With r2SCAN, we obtain for CdBe2HgSe4 (I-42m) an atomic volume of 22.6 Å³/atom. Calculations on TaNb4Ru5 (P2/m) (+2.4% uniaxial strain along [001]) with r2SCAN yield an atomic volume of 15.9 Å³/atom. Calculations on Be4CdTe5 (I-4m2) with PBEsol yield an atomic volume of 24.3 Å³/atom. Calculations on δ-MoN (P63mc) with HSE12s+SOC yield an atomic volume of 9.7 Å³/atom. In experiments on it, the volume is 10.01 Å³/atom (diffraction). Calculations on TiRuRhAl (F-43m) ((110) plane strained biaxially by +2.4%) with r2SCAN yield an atomic volume of 14.3 Å³/atom. With GFN1-xTB (tight binding), we obtain for PbTe (P63/mmc) (NiAs-type input structure) an atomic volume of 30.1 Å³/atom. Experiment gives PbTe (Fm-3m) a volume of 29.18 Å³/atom (diffraction). With PBEsol, we obtain for ZnTe (P63/mmc) (6 GPa) an atomic volume of 25.1 Å³/atom. Measurements on ZnTe (F-43m) at ambient pressure find a volume of 28.22 Å³/atom (diffraction). With SevenNet-0 (machine-learned potential), we obtain for RuNi2AgCu4 (R-3m) an atomic volume of 12.7 Å³/atom. With PBEsol, we obtain for Ru3CuAl4 (Cmmm) an atomic volume of 13.2 Å³/atom. With SOGGA, we obtain for CaCuBi (P63/mmc) an atomic volume of 23.7 Å³/atom. With revTPSS, we obtain for L12 Fe3Ga (Pm-3m) an atomic volume of 11.7 Å³/atom. In experiments on it, the volume is 12.45 Å³/atom (diffraction). With PBEsol, we obtain for Ti2TaSn (P42/mmc) an atomic volume of 17.7 Å³/atom. Calculations on Ca4P2HBr (R-3m) with PET-OMat-S+D3(BJ) (machine-learned potential) yield an atomic volume of 23.1 Å³/atom. Calculations on In4NP2As (Pm) ((100) plane strained biaxially by -2%) with SG4 yield an atomic volume of 22.4 Å³/atom. Calculations on Nb2N (I41/amd) with r2SCAN+rVV10 yield an atomic volume of 13.2 Å³/atom. Calculations on isoferroplatinum (FePt3) with MEAM (force field) (remark: not the ground state) yield an atomic volume of 14.2 Å³/atom. When it is measured, the volume is 14.42 Å³/atom (diffraction). With LDA, we obtain for NaUO4 (R-3m) an atomic volume of 12.6 Å³/atom. When NaUO4 (R-3m) is measured, the volume is 13.28 Å³/atom (diffraction). With PBEsol, we obtain for Be2Zn3S5 (R3m) (+2.4% uniaxial deformation along [0001]) an atomic volume of 17.4 Å³/atom. Calculations on AgF2 (Cmce) ((010) plane strained biaxially by +1%) with rVV10 yield an atomic volume of 14.6 Å³/atom. Measurements on unstrained AgF2 (Pbca) find a volume of 13.80 Å³/atom (diffraction). Calculations on Ti2Co2SiGe (Pm) (Pm-ordered, unlike-pair fraction 58%) with PET-OMat-S (machine-learned potential) yield an atomic volume of 13.5 Å³/atom. With rVV10, we obtain for Cu2MnGeS4 (I-42m) (-1% biaxial strain in the (001) plane) an atomic volume of 19.5 Å³/atom. With r2SCAN, we obtain for full-Heusler ZrRu2Sn an atomic volume of 16.7 Å³/atom. Calculations on ZrNbSi2Bi2 (P4mm) with PET-MAD-S 1.6 (machine-learned potential) yield an atomic volume of 20.6 Å³/atom. Calculations on Mg2LaBiO6 (R3) (R3-ordered, unlike-pair fraction 25%) with HSE06 yield an atomic volume of 12.5 Å³/atom. With PBEsol, we obtain for Cd3Hg3TeS3Se2 (Cm) an atomic volume of 27.5 Å³/atom. With PBEsol, we obtain for Nb3Mo2VC2N4 (Cm) an atomic volume of 10.2 Å³/atom. Calculations on LiMgSeH (R-3m) with PBEsol yield an atomic volume of 17.9 Å³/atom. With PET-MAD-S 1.6 (machine-learned potential), we obtain for Sn7Ge5C2 (Cm) an atomic volume of 24.6 Å³/atom. Calculations on UAu2 (Cmmm) ((001) plane strained biaxially by +2%) with PBEsol yield an atomic volume of 19.9 Å³/atom. Measurements on unstrained UAu2 (P-3m1) find a volume of 20.30 Å³/atom (diffraction). Calculations on CsKNa2Zn4P4 (I4mm) with r2SCAN yield an atomic volume of 23.2 Å³/atom. With PBEsol, we obtain for hexagonal Gd2O3 (P-3m1) (+1% biaxial strain in the (10-10) plane) an atomic volume of 14.0 Å³/atom. When unstrained Gd2O3 (Ia-3) is measured, the volume is 15.70 Å³/atom (diffraction). With PET-OMat-S (machine-learned potential), we obtain for ZnGeSi2N4 (I-4) an atomic volume of 11.5 Å³/atom.